* alpha-Bi2O3 (space group P21/c): optB88-vdW longitudinal elastic wave velocity 3.40 km s⁻¹, shear-wave speed 1.85 km s⁻¹, θ_D 237 K [observed: Debye temperature = 316 K (α)]
* Cd2Re2O7 (space group Fd-3m): vdW-DF2 longitudinal elastic wave velocity 5.46 km s⁻¹, shear-wave speed 2.93 km s⁻¹, θ_D 411 K [observed: Debye temperature = 485 K (alpha-pyrochlore, calorimetric, from low-temperature heat capacity)]
* YBCO (Ba2YCu3O7): rev-vdW-DF2 longitudinal elastic wave velocity 5.62 km s⁻¹, shear-wave speed 3.05 km s⁻¹, θ_D 425 K [observed: longitudinal speed of sound = 4.2 km/s (ceramic, 300 K), transverse speed of sound = 2.6 km/s (ceramic, 300 K), Debye temperature = 375 K (calorimetric)]
* Ni3TeO6 (space group R3): PBE+U longitudinal elastic wave velocity 6.42 km s⁻¹, shear-wave speed 3.47 km s⁻¹, θ_D 518 K
* fluorite-type In₂Au: LAK longitudinal elastic wave velocity 2.67 km s⁻¹, shear-wave speed 1.41 km s⁻¹, θ_D 159 K [observed: Debye temperature = 187 K (CaF2 type, calorimetric, extrapolated to 0 K)]
* NaBrO₃ (space group #198): vdW-DF2 longitudinal elastic wave velocity 4.20 km s⁻¹, shear-wave speed 2.41 km s⁻¹, θ_D 318 K [observed: longitudinal speed of sound = 3.945 km/s (cubic, single crystal, 300 K, Hill average of single-crystal constants, adiabatic, ultrasonic pulse), transverse speed of sound = 2.235 km/s (cubic, single crystal, 298 K, Hill average of single-crystal constants, adiabatic, ultrasonic pulse), Debye temperature = 247 K]
* wurtzite ZnO (space group #186): PBE longitudinal elastic wave velocity 5.81 km s⁻¹, shear-wave speed 2.76 km s⁻¹, θ_D 400 K [observed: longitudinal speed of sound = 6.4 km/s (300 K), transverse speed of sound = 2945 m/s (single crystal, thickness shear mode), Debye temperature = 410 K (zincite, polycrystal, 298 K, from elastic constants, 99% dense)]
* Rh (space group Fm-3m): RPBE longitudinal elastic wave velocity 6.01 km s⁻¹, shear-wave speed 3.47 km s⁻¹, θ_D 470 K [observed: longitudinal speed of sound = 6 km/s, transverse speed of sound = 3.64 km/s, Debye temperature = 512 K (compiled low-temperature limit)]
* marcasite-type RuSb₂: BLYP longitudinal elastic wave velocity 4.72 km s⁻¹, shear-wave speed 2.86 km s⁻¹, θ_D 326 K [observed: Debye temperature = 359 K (single crystal, calorimetric, specific heat)]
* Os₂RbO₆ β-pyrochlore: r2SCAN+rVV10 longitudinal elastic wave velocity 5.88 km s⁻¹, shear-wave speed 3.42 km s⁻¹, θ_D 465 K [observed: Debye temperature = 230 K (beta-pyrochlore, powder, 1 K, calorimetric, specific heat)]
* IrCr₃ (space group #223): r2SCAN+rVV10 longitudinal elastic wave velocity 5.48 km s⁻¹, shear-wave speed 3.17 km s⁻¹, θ_D 445 K [observed: Debye temperature = 449 K (A15)]
* hexagonal WC (space group #187): rVV10 longitudinal elastic wave velocity 6.95 km s⁻¹, shear-wave speed 4.23 km s⁻¹, θ_D 628 K [observed: longitudinal speed of sound = 7.18 km/s (ceramic, 98.5% dense, sound velocity measurement), transverse speed of sound = 4.4 km/s (ceramic, 98.5% dense, sound velocity measurement), Debye temperature = 493 K (hexagonal, calorimetric, computed per mole of metal atoms, not per mole of all atoms, low-temperature specific heat)]
* cubic Y2O3 (space group Ia-3): r2SCAN+rVV10 longitudinal elastic wave velocity 6.89 km s⁻¹, shear-wave speed 3.61 km s⁻¹, θ_D 489 K [observed: longitudinal speed of sound = 6.88 km/s (at room temperature, by a pulse-echo method, on a polycrystal), transverse speed of sound = 3.712 km/s (polycrystal, 99.7% dense, ultrasonic), Debye temperature = 465 K (cubic, single crystal)]
* trirutile Ta₂NiO₆: r2SCAN longitudinal elastic wave velocity 6.31 km s⁻¹, shear-wave speed 3.35 km s⁻¹, θ_D 487 K
* rock salt LaN: MS2 longitudinal elastic wave velocity 5.72 km s⁻¹, shear-wave speed 3.22 km s⁻¹, θ_D 405 K [observed: Debye temperature = 300 K (B1, calorimetric, computed per mole of metal atoms, not per mole of all atoms, low-temperature specific heat)]
* LuNiC2 (space group Amm2): vdW-DF-cx longitudinal elastic wave velocity 5.84 km s⁻¹, shear-wave speed 3.38 km s⁻¹, θ_D 494 K [observed: LuNiC2 (monoclinic CDW superstructure, Cm): Debye temperature = 500 K (single crystal, calorimetric, low temperature specific heat)]